DFT results

Formula & Symmetry & Case & observed & Functional & Remark & Volume [Å³ per atom] \\
\hline
Ag3Cu3Sn2 & Pmm2 & +0.75% biaxial strain in the (001) plane & - & PET-OMAD-S (machine-learned potential) & - & 16 \\
ScInAl2O6 & P-3m1 & at 3 GPa & - & DFT (PBEsol) & - & 10 \\
InAlAsSb & R3m & - & - & SevenNet-l3i5 (machine-learned potential) & - & 30 \\
Si (silicon) & - & - & volume 20.02 Å³/atom (298 K, diffraction) & r²SCAN+rVV10 & - & 20 \\
Al$_{3}$SbPAs & P3m1 & - & - & PET-OMAD-S (machine-learned potential) & - & 24 \\
tetragonal La4310 & - & - & La4Ni3O10 (Cmce): volume 12.16 Å³/atom (diffraction) & DFT (PBEsol) & - & 12 \\
α-cristobalite silicon dioxide & P4$_{1}$2$_{1}$2 & pressure: 8 GPa & SiO2 (P41212) at ambient pressure: volume 14.35 Å³/atom (diffraction) & Tersoff (force field) & doubtful: it relaxed to a cell whose proportions differ from the given one's by over 8% & 13 \\
Sn$_{2}$Ge$_{2}$SSe$_{3}$ & Pm & pressure: 2 GPa & - & rev-vdW-DF2 & - & 24 \\